compound	space group	system	functional	remark	maximum zone-center phonon frequency (no LO-TO splitting) [cm^-1]	measured
MgLu₂O₄ (magnesium lutetium oxide)	I4/mmm	1.5 GPa	PBE	doubtful; without LO-TO splitting	863	-
wurtzite indium arsenide	-	(0001) biaxial strain, ε = +2%	GFN1-xTB (tight binding)	without LO-TO splitting	225	InAs (P63mc): highest zone-centre phonon 217.2 cm⁻¹ (nanostructure, 78 K, Raman scattering)
WMoS4	-	sheet	PBEsol	without LO-TO splitting	460	-
CdLi₂SiTe₄	I4̄	-	PET-OMAD-S (machine-learned potential)	without LO-TO splitting	355	-
MgMn	Pm-3m	on the lattice of LiMg	WC	without LO-TO splitting	208	-
ordered ZnS₀.₅Te₀.₅	P3m1	1 GPa	Stillinger-Weber (force field)	without LO-TO splitting	424	-
TiAsCl	P3m1	(0001) biaxial strain, ε = +1%	PET-OMAD-S+D3(BJ) (machine-learned potential)	without LO-TO splitting	303	-
In₃Al₃As₃Bi₂Sb	Cm	-	MACE-MPA-0 (machine-learned potential)	without LO-TO splitting	270	-
CuCa₂O₂Br₂	-	atomically thin sheet, both in-plane lattice constants changed by +1.6%	LDA	without LO-TO splitting	622	-
Pt₄Pd₂Si₃ (platinum palladium silicide)	Amm2	-	PET-MAD-S 1.6 (machine-learned potential)	without LO-TO splitting	390	-
Cd2SSe	P3m1	-0.75% uniaxial strain along [0001]	PET-OMAD-S (machine-learned potential)	without LO-TO splitting	263	-
Pb₂OF₅	C2/m	-	SevenNet-0 (machine-learned potential)	without LO-TO splitting	597	-
Co₅NaO₃F₅	Cm	-	SevenNet-0 (machine-learned potential)	not the ground state; without LO-TO splitting	513	-
ZnHg₂STe₂	P3m1	-	MACE-MPA-0+D3(BJ) (machine-learned potential)	without LO-TO splitting	243	-
wurtzite SiGe	P63mc	+1% uniaxial strain along [1-100]	GFN1-xTB (tight binding)	without LO-TO splitting	331	Si0.5Ge0.5 (diamond-type random alloy, Fd-3m): highest zone-centre phonon 490 cm⁻¹ (film, 300 K, Raman scattering)
skutterudite cobalt triantimonide	-	-	r2SCAN	without LO-TO splitting	268	highest zone-centre phonon 275 cm⁻¹ (skutterudite, infrared-active Fu mode, far-infrared reflection)
ScAl3O6	R3	-	SevenNet-0 (machine-learned potential)	without LO-TO splitting	696	-
barium orthoplumbate	I4/mmm	same cell size and shape as Ba₂HfO₄	PBEsol	without LO-TO splitting	708	-
ordered Ge₀.₇₅Si₀.₂₅	P6₃mc	(0001) biaxial strain, ε = -0.8%	Tersoff (force field)	without LO-TO splitting	436	-
AlIn₄AsSb₄	R3̄m	-	PET-OMAD-S (machine-learned potential)	without LO-TO splitting	178	-
rock-salt lithium chloride	Fm3̄m	+2% equibiaxial strain in (001), other strain components zero	r2SCAN	doubtful; without LO-TO splitting	209	LiCl (Fm-3m): highest zone-centre phonon 201 cm⁻¹ (film, far-infrared transmission)
Ta₆RhPt intermetallic	P4/mmm	-	PET-MAD-S 1.6 (machine-learned potential)	without LO-TO splitting	193	-
MoSTe	R3m	+2% uniaxial strain along [1-100], other dimensions held	rVV10	without LO-TO splitting	385	-
Zn₄GeBr₄	P4̄3m	-	PBE	without LO-TO splitting	203	-
CuAu-ordered Ga₀.₅Al₀.₅N	-	-	PBE	without LO-TO splitting	671	-
ordered W₀.₂₅Mo₀.₇₅O₃	Pm	+2.4% equibiaxial strain in (001), other strain components zero	rVV10	without LO-TO splitting	1000	-
monoclinic zirconia	-	7.5 GPa	PBEsol	without LO-TO splitting	744	ZrO2 (monoclinic, P21/c) at ambient pressure: highest zone-centre phonon 757 cm⁻¹ (highest Raman-active mode, Raman spectroscopy)
ScGaAl₂O₆ (scandium gallium aluminum oxide)	P3̄m1	-	PBE	without LO-TO splitting	731	-
fluorite CdF2	Fm-3m	-3.6% biaxial strain in the (001) plane	PBEsol	without LO-TO splitting	350	unstrained CdF2 (Fm-3m): highest zone-centre phonon 315 cm⁻¹ (300 K, Raman scattering)
Pd₃Ni₅Si₈ (palladium nickel silicide)	Pm	-	MACE-MPA-0 (machine-learned potential)	without LO-TO splitting	375	-
ordered ScCl₁.₅Br₁.₅	Pm	-	PET-MAD-S 1.6 (machine-learned potential)	without LO-TO splitting	334	-
HfSnS₄ (hafnium tin sulfide)	P3̄m1	-	PBE+D3(BJ)	without LO-TO splitting	356	-